Simulation summary

r2SCAN predicts that AsCrNb5Te7 in Pm has a theoretical density of 6.93 g/cm³, an energy relative to competing phases of 44 meV/atom, a cohesive energy of 4.42 eV/atom and a DOS(EF) of 0.31 per eV per atom.
HSE06 gives ordered InTe0.5Se0.5 in P-6m2 a calculated bandgap energy of 0.70 eV.
r²SCAN+rVV10 gives a (001)-oriented Ba4Sb2Te surface in Pnma a surface energy γ of 0.45 J/m².
r2SCAN gives NTa in Pm a volume of 11.1 Å³/atom. As measured, NTa (P6/mmm) has a volume of 11.31 Å³/atom (diffraction).
r2SCAN predicts that 2H-SSeW has a formation energy of -0.75 eV/atom.
r²SCAN+rVV10 predicts that a (001)-oriented Be4BrClP2 surface in I-42m has a surface energy γ of 0.38 J/m².
HSE06 gives Na2MoO4 in P-1 a calculated bandgap energy of 6.02 eV. Measurements on Na2MoO4 (Fd-3m) find an optical gap of 4.57 eV (absorption edge from [F(R)hv]^2 plot, UV-Vis diffuse reflectance).
r2SCAN predicts that a (211)-oriented As2HfNi4 surface in P4_2/mnm (spin polarization neglected) has a work function φ of 4.57 eV.
r2SCAN predicts that CoFeN2 in P-4m2 has a bulk elastic modulus of 145 GPa.
r²SCAN+rVV10 gives Mg4TeSe3 in P-43m a calculated bandgap energy of 2.66 eV.
a learned potential, on slabs that it relaxed and DFT didn't predicts that CaNi4O8 in R-3m (face: (0 0 1)) has a ⟨γ⟩_Wulff (MLIP-relaxed slabs, not DFT-relaxed) of 1.12 J/m², a Wulff area fraction of the main facet family from slabs relaxed with a machine-learning potential but not with DFT of 55 %, a Wulff shape flatness (MLIP-relaxed slabs, no DFT relaxation) of 1.25, an equilibrium crystal shape (ECS) elongation from MLFF-relaxed slabs without DFT relaxation of 1, a sphericity Ψ of the Wulff construction from slabs optimized with a machine-learned interatomic potential and not with DFT of 0.90 and an area fraction of {001} facets in the Wulff shape (MLIP-relaxed slabs, no DFT relaxation) of 2 %.
r2SCAN gives GaSi6P in R3m a magnetic moment of 0.00 Bohr magnetons per atom.
r2SCAN gives a (001)-oriented As20Hf5Mg4Sc11 surface in I4/m a surface energy γ of 0.72 J/m².
r2SCAN predicts that V5Mn4Fe2 in R-3m has a bulk elastic modulus of 114 GPa.
G0W0 with spin-orbit coupling predicts that AlAsBeGaSbTe2Zn in R3m has a calculated bandgap energy of 1.41 eV.
r2SCAN predicts that Ba6Ge14O54Si9Te in P3 has a theoretical density of 4.41 g/cm³, an energy relative to competing phases of 32 meV/atom and a cohesive energy of 5.54 eV/atom.
r2SCAN predicts that a (112)-oriented PdSn2 surface in I4_1/acd has a surface energy γ of 0.62 J/m².
r2SCAN gives In2Mg2N3 in P-3m1 a magnetic moment of 0.00 Bohr magnetons per atom.
r2SCAN gives Sc6Nb2C7 in P4332 a G-modulus of 116 GPa and a modulus of elasticity of 280 GPa.
r2SCAN predicts that N5Th4Ti in Pmmn has a theoretical density of 10.83 g/cm³, an energy relative to competing phases of 42 meV/atom, a cohesive energy of 6.97 eV/atom and a DOS(EF) of 0.37 per eV per atom.
r2SCAN gives Au7LaZn5 in Imm2 a γ (most stable face and termination) of 0.76 J/m² and an electron work function for the energetically most favorable surface orientation and termination of 4.61 eV.
PBEsol, at the ground state's structure predicts that Cs3Y2I9 in P63/mmc has a predicted Ce³⁺ 5d level position below the host CBM of 0.64 eV.
r2SCAN predicts that Ba4H6Lu3NaO6 in Cmmm has a theoretical density of 6.25 g/cm³ and a cohesive energy of 4.78 eV/atom.
r2SCAN predicts that a (021)-oriented OsP4Si2 surface in Cm (remark: may be polar) has a surface energy γ of 1.45 J/m².